Computed values

Within PBEsol, Na4FeO3 [Cc] (+1% uniaxial strain along [001]) is found to have a mean atomic volume of 14.9 Å3/atom. Experiment gives unstrained Na4FeO3 (Cc) a volume of 14.99 Å³/atom (diffraction).

Within PET-OMat-S (machine-learned potential), ordered PbSnSe1.5S0.5 [#139] (under 1 GPa) is found to have a mean atomic volume of 27.7 Å3/atom.

Within LDA, Cr2As [#129] is found to have a mean atomic volume of 12.3 Å3/atom. When Cr2As (P4/nmm) is measured, the volume is 13.64 Å³/atom (diffraction).

Within PBE, Ta4VC5 [#12] (under 3 GPa) is found to have a mean atomic volume of 10.8 Å3/atom.

bismuth antimonide [#160] (+4.5% uniaxial deformation along [0001]) was studied in PW91, where its mean atomic volume equals 35.4 Å3/atom.

InCd3 [Pm-3m] was studied in PBE, where its mean atomic volume equals 23.8 Å3/atom.

orthorhombic zinc silicon nitride ((010)-plane biaxial strain: +2%) was studied in PBE, where its mean atomic volume equals 10.9 Å3/atom.

PtCoGeSi [#6] ((100)-plane biaxial strain: +3%) was studied in PET-OMAD-S (machine-learned potential), where its mean atomic volume equals 14.2 Å3/atom.

Within PET-OMat-S+D3(BJ) (machine-learned potential), SnPt2S3Se3 [#156] (+1.5% uniaxial deformation along [11-20]) (remark: doubtful: it relaxed to a cell whose proportions differ from the given one's by over 8%) is found to have a mean atomic volume of 20.2 Å3/atom.

Y3In2BN6 [#99] was studied in PET-OMAD-S (machine-learned potential), where its mean atomic volume equals 13.0 Å3/atom.

Within SevenNet-l3i5 (machine-learned potential), Co2PtNi2 [#160] ((11-20)-plane biaxial strain: +3.6%) is found to have a mean atomic volume of 12.7 Å3/atom.

Within PET-OMAD-S (machine-learned potential), InSbSe3 [#160] (under 8 GPa) is found to have a mean atomic volume of 21.9 Å3/atom.